At the rSCAN level, trigonal AuAlBa2 (P3m1) (cell parameters taken from Ba2MgAu) shows a calculated bandgap of 0.00 eV.

At the r2SCAN level, orthorhombic PtSrO3 (Imma) (biaxially strained by -2% in the (100) plane) shows a calculated bandgap of 0.35 eV.

According to B1WC, tetragonal SrC2 (P42/mnm) has a calculated bandgap of 3.16 eV.

At the HISS level, rhombohedral Ga2Se2Te (R3m) shows a calculated bandgap of 0.00 eV.

According to HSE12s, ZnAs (Pbca) (-2.4% uniaxial strain along [010]) has a calculated bandgap of 0.96 eV. Measurements on unstrained ZnAs (Pbca) find a band gap of 0.9 eV (diffuse reflectance).

At the HISS level, trigonal Bi2FeBa3O9 (P-3m1) shows a calculated bandgap of 0.00 eV.

According to HSE06, tetragonal AgNiLa2 (P4/mmm) has a calculated bandgap of 0.00 eV.

According to r2SCAN, orthorhombic B3AlP3As (Amm2) (P = 1.5 GPa) (remark: doubtful: the gap is so narrow that the bands may be crossed or inverted) has a calculated bandgap of 0.13 eV.